DFT results

Formula  Symmetry  Case  Functional  Result  experiment
RhLi3O3  P1  start: r²SCAN  G₀W₀@r2SCAN  lowest direct r2SCAN+G0W0 bandgap 3.68 eV; offset of the smallest direct gap above the band gap in G0W0 starting from r2SCAN 0.14 eV  -
VSCl  I4_1md  -  r2SCAN meta-GGA  E_form -1.36 eV per atom  -
RbNbTeO6  Imma  -  r2SCAN+rVV10  ρ 4.93 g/cm^3; energy relative to the most stable decomposition products -104 meV atom⁻¹; crystal binding energy relative to isolated atoms 5.13 eV per atom  -
K2PtBr6  P21/c  -  DFT (PBE)  calculated direct gap Eg^dir 1.51 eV  -
Ni2Mn2AsP  P-4m2  -  r2SCAN meta-GGA  average volume per atom 14.1 Å3/atom  -
Os3FeNd2B4  C2  -  DFT (PBE)  ρ 10.84 g/cm^3; energy relative to the most stable decomposition products 25 meV atom⁻¹; electronic density of states at the Fermi level N(EF) 0.50 per eV per atom  -
V2Tl3Br9  P-3m1  bands: r2scan  r2SCAN meta-GGA  bandwidth W of the frontier d manifold 0.59 eV; t_max (frontier d bands) 0.078 eV; number of dimensions spanned by the strong hopping paths 3; spread of the on-site energies of the frontier d orbitals 0.04 eV  -
ferroelectric potassium dihydrogen phosphate  -  -  r2SCAN+rVV10  calculated direct gap Eg^dir 6.29 eV  KH2PO4 (tetragonal paraelectric, I-42d): band gap = 7.6 eV
VCrCl4  C2/c  -  PBE+U  average volume per atom 24.6 Å3/atom  -
Rh6VLiB  F-43m  -  the learned potential PET-OMATPES, at its own relaxed structure and not DFT's  equilibrium volume predicted by a machine-learned interatomic potential 13.02 Å3/atom; formation energy (MLIP relaxation, no DFT) -0.300 eV per atom; ML-potential energy above competing phases at the potential's own optimised structure 95 meV atom⁻¹  -
Nb2PdS6  C2/m  -  r2SCAN+rVV10  calculated Eg 0.00 eV  -
TcPb2LiO5  I4mm  -  HSE06 hybrid DFT  calculated Eg 2.28 eV  -
Pd2SrGe2  I4/mmm  -  r2SCAN meta-GGA  ρ 7.44 g/cm^3; energy relative to the most stable decomposition products -30 meV atom⁻¹; crystal binding energy relative to isolated atoms 4.28 eV per atom; electronic density of states at the Fermi level N(EF) 0.53 per eV per atom  -
AlZr3O  Pm-3m  -  DFT (PBEsol)  ρ 6.17 g/cm^3; electronic density of states at the Fermi level N(EF) 1.36 per eV per atom  -
AgHgSI  Pna21  -  r2SCAN+rVV10  magnetization M 0.00 μB per atom  -
Mg4Ni3O5(OH)2F2  P3m1  -  r2SCAN+U  magnetization M 0.00 μB per atom  -